According to PBEsol, a 2D sheet of GaSe has a lattice constant a of 3.755 Å and a height between the outermost atoms of 4.809 Å.
According to r2SCAN, BaSi6N8 (space group Imm2, #44) has a lattice constant a of 7.935 Å, a lattice constant b of 9.354 Å and a lattice constant c of 4.840 Å. In experiments on it, a = 7.932, b = 9.344, c = 4.836 Å (powder X-ray diffraction, on the paper's own axes).
At the PBE level, carbon substituting for nitrogen in willemite-II Si3N4 (12.5% C-doped) shows a lattice constant a of 6.545 Å, a mean distance from the doped site to its 3 nearest neighbours of 1.828 Å and a change in volume per atom of 2.413 %.
At the PBEsol level, lead substituting for indium in ordered InP0.5As0.5 (space group P-4m2, #115) (12.5% Pb-doped) shows a lattice constant a of 4.268 Å, a lattice constant c of 6.037 Å, a mean distance from the doped site to its 4 nearest neighbours of 2.712 Å and a change in volume per atom of 2.878 %.
At the PBE level, TaNb3C3 (space group R3m, #160) (+1.5% biaxial strain in the (0001) plane, indexed on the ordered cell) shows a lattice constant a of 3.187 Å and a lattice constant c of 30.45 Å.
At the PBE level, titanium substituting for vanadium in Nb4VC2N3 (space group P-6m2, #187) (substitution level 1/4) shows a lattice constant a of 2.972 Å, a lattice constant c of 14.14 Å, a mean distance from the doped site to its 6 nearest neighbours of 2.210 Å and a change in volume per atom of 0.669 %.
According to PBE, Al2CS (space group R3m, #160) (-2% biaxial strain in the (0001) plane, indexed on the ordered cell) has a lattice constant a of 3.386 Å and a lattice constant c of 18.39 Å.
According to PBEsol, Sb substituting for Ni in NiO (space group Fm-3m) (1 in 16) (remark: not the ground state) has a lattice constant a of 4.193 Å, a mean distance from the doped site to its 6 nearest neighbours of 2.060 Å and a change in volume per atom of 5.986 %.